formula	symmetry	case	theory	remark	result	observed
alpha2-Ti3Ga	-	-	PBEsol	-	lattice parameter a 5.628 Å; unit-cell edge length c 4.596 Å; density 5.619 g/cc; average nearest-neighbour interatomic distance 2.768 Å; shortest Ga nearest-neighbor distance 2.796 Å	a = 5.742, c = 4.635 Å (diffraction)
Zr2InS3	P-3m1	pressure: 1 GPa	PBE	-	density of electronic states g(E) within roughly 0.2 eV on either side of the Fermi level 0.469 states/eV per atom	-
TlI	-	two-dimensional structure, +6% equibiaxial in-plane strain	r²SCAN+rVV10	-	CBM depth below vacuum 2.51 eV	-
ordered Zn0.4Hg0.6Se0.2Te0.8	Imm2	-	r2SCAN	-	average volume per atom 31.4 Å^3/atom	-
CaZnSeTe	R3m	-	PET-MAD-S 1.6 (machine-learned potential)	-	average volume per atom 25.2 Å^3/atom	-
ordered Cd0.8Hg0.2S	Imm2	biaxial ε∥ = +3%, (001) plane	HSE06+D3(BJ)	doubtful: it includes the strain energy of another functional's geometry	total energy per atom referenced to zero strain 5.287 meV/atom	-
Li9P2N	R-3m	biaxial ε∥ = +1.5%, (10-10) plane	PBEsol	-	low-frequency dielectric constant 11.1	-
rhombohedral Sb	-	-2.25% axial strain along [1-100] at fixed cross-section	PBE	-	average nearest-neighbour interatomic distance 2.929 Å; minimum first-shell distance around Sb 2.929 Å; maximum first-shell bond length around antimony 3.399 Å	-
Cd2BeS2Se	P3m1	-	GW (G₀W₀@PBE)	-	calculated E_gap 1.65 eV	-
TiW	Cmmm	-	PBE	-	lattice parameter a 3.173 Å; lattice constant b 4.542 Å; unit-cell edge length c 4.487 Å; density 11.90 g/cc; average nearest-neighbour interatomic distance 2.748 Å; minimum first-shell distance around Ti 2.748 Å	-
V4GaTe8	F-43m	-	SCAN	-	density of electronic states g(E) within roughly 0.4 eV on either side of the Fermi level 0.408 states/eV per atom; spin polarization near the Fermi level 87.71 %; maximum local spin moment 2.053 Bohr magnetons	-
tetragonal SrHfO3	I4/mcm	-	PBE0@PBE	-	calculated E_gap 6.67 eV	SrHfO3 (cubic perovskite, Pm-3m): band gap 6.1 eV
rhombohedral perovskite KNbO3	-	starting from the R3c structure	MACE-MPA-0 (machine-learned potential)	-	formation energy from the elements -2.60 eV/atom	KNbO3 (orthorhombic perovskite, Amm2): formation enthalpy -1336 kJ/mol, or -2.769 eV/atom (powder, 298 K, oxide melt solution calorimetry with thermochemical cycle)
GaSe	-	two-dimensional structure, +2% equibiaxial in-plane strain	revPBE	-	calculated minimum direct band gap 1.875 eV	-
GaTe	-	two-dimensional structure	WC	without LO-TO splitting	highest-frequency Γ mode without LO–TO splitting 289 cm^-1	-
Al3NPAs	P3m1	-	LDA	-	Hill shear modulus 43.28 GPa; Young's modulus E in the Hill approximation 112.9 GPa; second-order elastic constant C11 145.9 GPa; second-order elastic constant C12 69.43 GPa; second-order elastic constant C13 55.37 GPa; second-order elastic constant C33 223.4 GPa	-
HfTa2Nb2C5	R-3m	biaxial ε∥ = -3%, (0001) plane	PET-MAD-S 1.6 (machine-learned potential)	-	total energy per atom referenced to zero strain 28.50 meV/atom; average in-plane stress (tensile positive) -13.70 GPa	-
lithiophilite (LiMnPO4)	-	uniaxially strained by -3% along [001]	PBEsol	not the ground state	average volume per atom 10.5 Å^3/atom	unstrained LiMnPO4 (Pnma): volume 10.81 Å³/atom (diffraction)
TiTaSiGe	Pmmm	-	PET-OMat-S (machine-learned potential)	-	formation energy from the elements -0.32 eV/atom	-
B6N5P	R3	biaxial ε∥ = -1.2%, (0001) plane	GFN1-xTB (tight binding)	-	average volume per atom 6.7 Å^3/atom	-
TaMoS4	Pm	-	optB88-vdW	-	average volume per atom 19.0 Å^3/atom	-
Mg3SSeTe	P3m1	pressure: 2 GPa	PBE	-	average volume per atom 26.7 Å^3/atom	-
Pb2TiRuO6	I4/m	uniaxially strained by -1.6% along [001]	r2SCAN	-	average strain perpendicular to the loading direction 0.552 %	-
LiInTe2	R3m	+1% biaxial strain in the (0001) plane	PBE	doubtful: it includes the strain energy of another functional's geometry	total energy per atom referenced to zero strain -2.474 meV/atom	-
WMo2Si6	C222	biaxial ε∥ = +0.75%, (010) plane	HSEsol	-	calculated minimum direct band gap 1.096 eV	-
ordered Mg0.5Zn0.5O	Pm	-	PBE	-	me* 0.27 m_e	-
Co2Pt5RuSi8	Cm	-	PBEsol	-	density of electronic states g(E) within roughly 0.4 eV on either side of the Fermi level 0.247 states/eV per atom	-
ZrVO4	Pnna	-	PBE+U	-	magnetic moment 0.17 μ_B/atom	-
ordered In0.5Ga0.5P0.5As0.5	Pmm2	uniaxially strained by +1.2% along [010]	PBE	doubtful: the gap is so narrow that the bands may be crossed or inverted	calculated E_gap 0.02 eV	-
EuLu2Se4	Pnma	-	PBE+U	-	maximum local spin moment 6.740 Bohr magnetons	-
Sr3RuFeO7	I4mm	-	r2SCAN	-	magnetic moment 0.00 μ_B/atom	-
ZnS	P63/mmc	-	WC	-	calculated E_gap 0.46 eV	ZnS (β (cubic)): band gap 3.6 eV (direct)